Computed values

r²SCAN run on cubic Sr6SnO8 [Fm-3m, cubic] finished: magnetic moment per atom = 0.00 Bohr magnetons per atom
HSE06 run on rhombohedral NaLi2In3Rh4F24 [R-3, rhombohedral] finished: theoretical bandgap = 3.76 eV
r²SCAN+rVV10 run on monoclinic Cs4Li3MgBiTe3 [C2/m, monoclinic], (001) surface plane finished: depth of the valence band maximum below the vacuum level in semilocal DFT = 1.89 eV, E_vac − E_CBM (semilocal DFT) = 0.25 eV
PBEsol run on cubic W3Ir2ZnC [Fd-3m, cubic], (331) surface plane finished: surface energy γ = 2.66 J m-2
r²SCAN+U+rVV10 run on Cu5GaRuV6O23 [P21] finished: theoretical lowest direct bandgap = 0.70 eV
HSE06 run on orthorhombic Sc2GeS4 [Pnma, orthorhombic] finished: theoretical bandgap = 1.88 eV
r²SCAN run on tetragonal HfTiO4 [I-4m2, tetragonal] finished: formation energy per atom = -3.52 eV/atom [observed: HfTiO4 (orthorhombic alpha-PbO2 type, disordered, Pbcn): formation enthalpy -2034 kJ/mol (powder, 298 K, oxide-melt solution calorimetry with tabulated oxide enthalpies)]
r²SCAN+rVV10 run on LiMg2InTe4 [I-42m], (103) surface finished: surface energy γ = 0.56 J m-2
r²SCAN+U+rVV10 run on triclinic Cu2AlSi4O11(OH) [P1, triclinic] finished: formation energy per atom = -2.50 eV/atom
r²SCAN+rVV10 run on tetragonal NaInGeSe4 [I-4, tetragonal] finished: formation energy per atom = -0.70 eV/atom
r²SCAN run on Zr5Ge3Te [Cmcm] finished: magnetic moment per atom = 0.00 Bohr magnetons per atom
PBEsol run on rhombohedral YZrAsS [R3m, rhombohedral] finished: K_0 = 114 GPa